Simulation summary

When rhombohedral Hf3Mo2C2N3 in R3m (at 2.5 GPa) is calculated with r²SCAN-L, the D(E) averaged from about 0.2 eV below to about 0.2 eV above EF is 0.361 states/eV per atom. When L12 TiCo3 in Pm-3m (-1.5% biaxial strain in the (110) plane) is calculated with MVS (remark: doubtful), the D(E) averaged from about 0.2 eV below to about 0.2 eV above EF is 0.916 states/eV per atom, the Fermi velocity averaged over the Fermi surface is 2.644 10⁵ m/s, the spin polarization ratio near the Fermi energy is -91.06 % and the maximum spin magnetic moment on a single atom is 1.237 μ_B. When orthorhombic EuZnIn in Imm2 (+0.8% biaxial strain parallel to (001)) is calculated with HSE06, the D(E) averaged from about 0.2 eV below to about 0.2 eV above EF is 0.303 states/eV per atom, the spin polarization ratio near the Fermi energy is 31.00 %, the maximum spin magnetic moment on a single atom is 7.042 μ_B, the E(ε) − E(0) is 0.913 meV atom⁻¹ and the average in-plane stress (tensile positive) is 0.651 GPa. When NbCrN in P4/nmm (+1% uniaxial strain along [110]) is calculated with rMS-RPBEl, the D(E) averaged from about 0.2 eV below to about 0.2 eV above EF is 0.373 states/eV per atom, the E(ε) − E(0) is 2.074 meV atom⁻¹ and the σ (uniaxial, tension positive) is 6.138 GPa. We ran MS-B86bl on orthorhombic WCrFe in Imma and found that its D(E) averaged from about 0.2 eV below to about 0.2 eV above EF is 1.064 states/eV per atom. When orthorhombic Pt3Te2 in Cmcm is calculated with r²SCAN, the D(E) averaged from about 0.2 eV below to about 0.2 eV above EF is 0.523 states/eV per atom. When Hf3ScP2 in P-4m2 (on the lattice of Hf3ScAs2) is calculated with r²SCAN, the D(E) averaged from about 0.2 eV below to about 0.2 eV above EF is 0.673 states/eV per atom. In experiments on Nb2AlC (P63/mmc), the shear modulus is 117 GPa (polycrystal, ultrasonic speeds of sound) and the Young's modulus is 286 GPa. When Nb2AlC MAX phase in P63/mmc is calculated with HSE06, the D(E) averaged from about 0.2 eV below to about 0.2 eV above EF is 0.330 states/eV per atom, the G_VRH is 124.2 GPa, the Young's modulus (Voigt–Reuss–Hill average) is 304.2 GPa, the elastic stiffness c11 is 329.1 GPa, the elastic stiffness c12 is 98.77 GPa and the elastic stiffness c13 is 120.9 GPa. When tetragonal NpMn2Si2 in I4/mmm is calculated with HSE06, the D(E) averaged from about 0.2 eV below to about 0.2 eV above EF is 0.304 states/eV per atom, the spin polarization ratio near the Fermi energy is -25.33 % and the maximum spin magnetic moment on a single atom is 3.989 μ_B. We ran LDA (VWN) on Ni5GaSe2 in I4/mmm and found that its D(E) averaged from about 0.2 eV below to about 0.2 eV above EF is 0.540 states/eV per atom. When rhombohedral Y4CuZnGa2 in R-3m is calculated with PBEsol, the D(E) averaged from about 0.2 eV below to about 0.2 eV above EF is 0.815 states/eV per atom. When tetragonal Fe5CoPd2Ni2 in P4/mmm (+2% biaxial strain parallel to (001)) is calculated with LDA, the D(E) averaged from about 0.2 eV below to about 0.2 eV above EF is 0.994 states/eV per atom, the spin polarization ratio near the Fermi energy is -63.47 % and the maximum spin magnetic moment on a single atom is 2.777 μ_B. When monoclinic Ag2CuIn2 in C2/m is calculated with LAK, the D(E) averaged from about 0.2 eV below to about 0.2 eV above EF is 0.257 states/eV per atom. We ran HSE06 on orthorhombic Mn2Co3Au3 in Pmmm (lattice fixed to that of Mn2Pd3Au3) (remark: doubtful: the cell isn't fully relaxed) and found that its D(E) averaged from about 0.2 eV below to about 0.2 eV above EF is 0.327 states/eV per atom, its spin polarization ratio near the Fermi energy is -31.56 % and its maximum spin magnetic moment on a single atom is 4.358 μ_B. When tetragonal Hf4Ru5Zn in P4/mmm (at 5 GPa) is calculated with r²SCAN, the D(E) averaged from about 0.2 eV below to about 0.2 eV above EF is 0.318 states/eV per atom. When tetragonal Lu2ScInN in P4/mmm (lattice fixed to that of Y2ScInN) is calculated with BEEF-vdW, the D(E) averaged from about 0.2 eV below to about 0.2 eV above EF is 0.509 states/eV per atom, the G_VRH is 60.58 GPa, the Young's modulus (Voigt–Reuss–Hill average) is 143.1 GPa, the elastic stiffness c11 is 147.0 GPa, the elastic stiffness c12 is 24.29 GPa and the elastic stiffness c13 is 43.08 GPa.